DFT results

formula; symmetry; case; theory; calculated electronic band gap [eV]; measured
fluorite CaF2; -; -; GW (G0W0@PBEsol); 10.65; band gap 12.0 eV (298 K)
Ni3Pb2S2; R-3m; -; TPSS; 0.00; -
zinc-blende ZnS; F-43m; at 6 GPa; GW (G0W0@PBE); 3.68; ZnS (sphalerite, F-43m) at ambient pressure: band gap 3.6 eV (at Γ)
YNiSb; F-43m; at 4.5 GPa; GW (G0W0@PBE); 0.91; -
tetragonal PtS; -; under uniaxial strain of -2.25% in the [001] direction, other dimensions fixed; LDA; 0.69; unstrained PtS (P42/mmc): optical gap 0.8 eV (298 K)
NaCl-type CsF; -; -; WC; 5.49; band gap 10.0 eV
rock-salt KI; -; -; GW (G0W0@PBEsol); 6.14; band gap 6.0 eV (rocksalt)
bromargyrite (AgBr); -; -; HSE06@PBE; 1.94; band gap 2.5 eV (powder, UV-vis diffuse reflectance)